Simulation summary

Ba2TiSnO6 (P4/mmm), +1.5% biaxial strain in the (001) plane, other dimensions held | GGA-PBE | calculated E$_{g}$ (direct) 2.296 eV
2H-GaP | GW (G0W0 from PBE) | calculated E$_{g}$ (direct) 2.162 eV; vs measured: GaP (wurtzite, P63mc): band gap = 2.13 eV (nanostructure, 4 K)
ordered Mg$_{0.5}$Zn$_{0.5}$O (R$\bar{3}$m) | r²SCAN | calculated E$_{g}$ (direct) 3.719 eV; vs measured: Mg0.5Zn0.5O (alloy, P63mc): band gap = 4.5 eV (film)
Na$_{6}$O$_{8}$SiW (P2), +1% biaxial strain in the (100) plane, other dimensions held | r²SCAN0 | calculated E$_{g}$ (direct) 5.558 eV
Zn3S2Se (P3m1), P3m1 order with 33% unlike pairs | HSEsol | calculated E$_{g}$ (direct) 2.626 eV
ordered Sn$_{0.25}$Si$_{0.75}$O$_{2}$ (Cmmm), +3.38% shear strain between [010] and [001] | HSE06@PBE | calculated E$_{g}$ (direct) 5.484 eV
ordered Mg$_{0.5}$Hg$_{0.5}$Te (P3m1) | GW (G0W0 from LDA) | calculated E$_{g}$ (direct) 0.677 eV
CsAlSeTe (Fmmm), +3% uniaxial strain along [010], other dimensions held | PBE0@PBE | calculated E$_{g}$ (direct) 3.743 eV
CsLiO$_{4}$W (I$\bar{4}$) | r²SCAN | calculated E$_{g}$ (direct) 5.307 eV
ordered Mg$_{0.75}$Cd$_{0.25}$O (Pm$\bar{3}$m), +1% biaxial strain in the (110) plane | HSE06 | calculated E$_{g}$ (direct) 4.565 eV
F$_{4}$PbPd (I4/mcm) | rSCAN | calculated E$_{g}$ (direct) 1.317 eV
alpha-rhombohedral B | LDA | calculated E$_{g}$ (direct) 1.708 eV; vs measured: B (amorphous): smallest direct gap = 2.08 eV (298 K, onset of direct absorption, tentative assignment, 0.37 um film, optical absorption)
rutile CoF$_{2}$, -3% biaxial strain in the (001) plane | GGA-PBEsol (remark: doubtful) | calculated E$_{g}$ (direct) 0.280 eV
Na3AsS4 (P-43m) | HSE06@PBE | calculated E$_{g}$ (direct) 3.941 eV
GeO$_{4}$Ti (P$\bar{4}$2$_{1}$m) | AM05 | calculated E$_{g}$ (direct) 1.319 eV
C$_{2}$SiTi (R3m), -1% biaxial strain in the (0001) plane | WC | calculated E$_{g}$ (direct) 1.335 eV